compound  symmetry  system  theory  atomic volume [Å^3/atom]  measured
chalcopyrite AgGaS2  -  -  PBE+D3  21.3  volume = 21.30 Å³/atom (diffraction)
TiTa5Ru6  P2/m, #10  under an applied pressure of 6 GPa  GGA-PBE  15.4  -
VTaCN  P3m1, #156  -  SevenNet-0 (machine-learned potential)  10.4  -
LiBS2  R3m, #160  -  GGA-PBE  15.3  -